Simulation summary

[r2SCAN] Li3TaO4 (P2/c, no. 13): volume per atom = 9.3 Å3/atom [experimental value: Li3TaO4 (C2/c): volume = 9.43 Å³/atom (293 K, diffraction)]
[r2SCAN] BaIr2Al9 (P6/mmm, no. 191), dilute solid solution of hafnium (remark: it replaces Al; with a chemical potential of -0.39 eV for the replaced atom): enthalpy of solution from the pure element = 0.89 eV
[HSE06] Sc2(CN2)3 (R-3c, no. 167), (10-11)-oriented surface, outermost layer CN2, subsurface N, from the bulk band edges: electron affinity (EA) = 3.25 eV
[r2SCAN with HSE06 band edges] Bi6MgO8(SO4)2 (C2, no. 5), Li substitutional on Mg: E_ZPL (electron capture, initial charge 0) = 3.36 eV, relaxation energy E_rel (electron capture, initial charge 0) = 1.05 eV, average phonon energy ⟨ħω⟩ for electron trapping at a defect of charge 0 = 45 meV, HR factor S, lower limit (e⁻ capture, charge state 0) = 23.5, classical barrier for nonradiative electron capture in the 0 charge state = 1.27 eV, photoluminescence peak energy for radiative recombination of a conduction-band electron with the defect in charge state 0 = 2.31 eV
[r2SCAN] rock-salt NpP, (100)-oriented surface, outermost layer NpP, subsurface NpP: azimuthally averaged tensile surface stress = 0.8 N/m
[HSE06] wurtzite GaN (P63mc), Si on Ga's site next to Zn on Ga's site: magnetic moment (q = 0) = 0 μB
[r2SCAN+rVV10] C10H8ClMnN3O2 (P-1), (100) surface, ending in 2 H over H, from the bulk band edges: valence band maximum below the vacuum level = 4.49 eV
[r2SCAN on a learned potential's paths] W4Ni2C (Fd-3m), C migration by the vacancy mechanism, path: the easiest: migration energy ΔE_m = 3.30 eV
[r2SCAN with HSE06 band edges] Lu3ScO6 (R-3, no. 148), Cl substitutional on O, frac. coords [0.03, 0.21, 0.4], Wyckoff symbol 18f: number of unpaired electrons (q = +1) = 0.00, number of unpaired electrons (q = 0) = 1, number of unpaired electrons (q = -1) = 0.00
[HSE06] Cd4BeS5 (I-4, no. 82), Be vacancy (remark: further charges may be stable): (+4/+2) thermodynamic transition level above the valence band edge = 0.12 eV, (+4/+2) thermodynamic transition level below the conduction band edge = 2.48 eV, (+2/0) thermodynamic transition level above the valence band edge = 0.83 eV, (+2/0) thermodynamic transition level below the conduction band edge = 1.76 eV, (0/-2) thermodynamic transition level above the valence band edge = 1.21 eV, (0/-2) thermodynamic transition level below the conduction band edge = 1.39 eV
[HSE06] 4H-SiC, Pd diffusing interstitially, charge state 0: E_mig within the (0 0 1) plane = 0.82 eV
[r2SCAN+U] NiTi0.25Mn0.75O3 (R-3), random alloy: formation energy = -1.85 eV per atom
[r2SCAN] AgTaO3 (P4/mbm), (201) surface, ending in half a plane of AgO over O: occupied surface-state energy relative to the VBM = 0.15 eV, azimuthally averaged tensile surface stress = -0.5 N/m
[r2SCAN] CaCu3Ru4O12 (Im-3, no. 204), neutral O vacancy, in the oxygen-rich limit: formation energy before relaxation = 3.93 eV, change in net magnetic moment = 0.0 μB
[r2SCAN+U] TiVO3 (R-3, no. 148), (10-11)-oriented surface, outermost layer O, subsurface V, from the bulk band edges: valence band maximum below the vacuum level = 3.89 eV
[r2SCAN] CaHgPb (P63/mmc, no. 194), (10-10)-oriented surface, outermost layer half a layer of Ca, subsurface HgPb: E_vac − E_F = 2.72 eV